Formula & Symmetry & Case & Functional & Remark & Result & measured \\
\hline
TaNi2Al2Ge & I4/mmm & - & r²SCAN & - & formation energy -0.39 eV per atom & - \\
Pd$_{2}$Ag$_{7}$ & P-31m & In substituting for Ag (next to 10 Ag and 2 Pd), 1 in 21 & r²SCAN & - & lattice constant a 5.011 Å; lattice constant c 6.945 Å; mean distance from the doped site to its 12 nearest neighbours 2.894 Å; change in volume per atom 0.940 % & - \\
CoPt(10-10) surface & P-3m1 & 4.6 Å film & PBEsol & doubtful: the cells may differ in a second way, such as a distortion that only some of them made, so their differences needn't come from the stated change & density of states within about 0.2 eV of the Fermi level 1.177 states/eV per atom; spin polarisation near the Fermi level -40.79 %; largest spin moment on one atom 1.888 μB & - \\
Co$_{6}$AgCu & C2/m & Fe substituting for Co (next to 2 Ag, 8 Co and 2 Cu), 1 in 24 & optB88-vdW & doubtful: it includes the strain energy of another functional's geometry & substitution energy -0.14 eV & - \\
HfZr$_{2}$PdNiCuAl$_{3}$ & Pm & - & PET-OMat-S (machine-learned potential) & - & shear modulus (Hill average) 53.08 GPa; Young's modulus (Hill average) 139.5 GPa; highest zone-centre vibration of the computed cell 329.6 cm⁻¹; energy of mixing from Zr3PdNiCuAl3 and Hf3PdNiCuAl3 in the P-6 structure -2.079 meV/atom; Poisson's ratio (Hill average) 0.314; longitudinal speed of sound in a polycrystal 5.154 km/s & - \\
Pb$_{4}$Sn$_{3}$S$_{7}$ & Imm2 & - & HSE06 & - & calculated widest gap near the Fermi level 0.229 eV; calculated gap between filled and empty levels 0.229 eV & - \\
Cr$_{3}$Ir & Immm & - & rMS-RPBEl & - & density of states within about 0.4 eV of the Fermi level 1.038 states/eV per atom & - \\
Y$_{3}$Pt & Pnma & - & r²SCAN & - & lattice constant a 7.038 Å; lattice constant b 9.727 Å; lattice constant c 6.529 Å; density 6.863 g/cm³; mean distance to the nearest neighbour 2.826 Å; shortest distance between two atoms 2.795 Å & a = 7.101, b = 9.584, c = 6.454 Å (powder X-ray diffraction, on the paper's own axes) \\
Ca$_{3}$Ir$_{2}$B(100) surface & C2/c & 9.0 Å film & HSE06 & - & calculated band gap 0.00 eV & - \\
Ni$_{5}$Sn & Cmmm & - & PBEsol+DMFT & - & largest lasting moment of a d shell in the paramagnet 0.191 μB; largest instantaneous moment of a d shell 1.012 μB; mass enhancement of the quasiparticles 1.804 & - \\
Zr$_{2}$NbCN$_{2}$(11-20) surface & P-3m1 & 9.6 Å film & r²SCAN & - & work function 2.86 eV & - \\
Au2Cu & - & (001) film, about 11 Å thick, with Zn for the outermost Au & r²SCAN & - & density of states within about 0.2 eV of the Fermi level 0.294 states/eV per atom & - \\
HfCrFeAl & F-43m & - & LDA & - & largest spin moment on one atom 2.565 μB & - \\
Zr3W3C5 & Cm & - & optB88-vdW & - & density of states within about 0.4 eV of the Fermi level 0.378 states/eV per atom & - \\
MnCu2In & Fm-3m & - & SCAN+rVV10 & - & net magnetic moment 1.00 μB per atom & saturation moment per atom = 1 μB (moment per Mn) \\
NbRhSb & F-43m & - & r²SCAN & - & formation energy -0.44 eV per atom & - \\
Mg3Cd2ZnSe6 & P3m1 & As substituting for Se (next to 1 Mg and 3 Zn), 1 in 24 & r²SCAN & - & net spin moment of the cell 1 μB; largest spin moment on one atom 0.367 μB & - \\
ScIr$_{2}$Co & C2/m & - & PET-OMat-S (machine-learned potential) & - & elastic constant C44 126.6 GPa; Poisson's ratio (Hill average) 0.314; longitudinal speed of sound in a polycrystal 4.867 km/s; transverse speed of sound in a polycrystal 2.536 km/s; elastic Debye temperature 346.8 K & - \\
Ba2SrO3 & Immm & Br substituting for O (site 2 of 2), 6.67% Br & r²SCAN & - & lattice constant a 3.857 Å; lattice constant b 5.503 Å; lattice constant c 11.70 Å; mean distance from the doped site to its 6 nearest neighbours 3.037 Å; change in volume per atom 4.001 % & - \\
Al$_{2}$SSe$_{2}$ & I4$_{1}$md & neutral S vacancy defect, 30-atom cell, from the pure elements & rev-vdW-DF2 & doubtful: it includes the strain energy of another functional's geometry & formation energy 3.36 eV & - \\
HfSeTe & Cm & neutral Hf antisite on the Te site (site 3 of 3), 27-atom cell & optB88-vdW & - & density of states within about 0.4 eV of the Fermi level 0.462 states/eV per atom & - \\
BaSrPt$_{2}$Ga$_{2}$ & P-3m1 & La substituting for Ba, 1 in 4 & r²SCAN & - & density of states within about 0.4 eV of the Fermi level 0.642 states/eV per atom & - \\
LiCd2GaSeS3 & Cm & - & HSE06 & - & calculated band gap 2.90 eV & - \\
Pt$_{6}$Ni$_{2}$Al & - & (001)-oriented film, about 8 Å thick (on the ordered crystal's own axes), with Pd for the outermost Pt & rMS-RPBEl & doubtful & work function 4.41 eV & - \\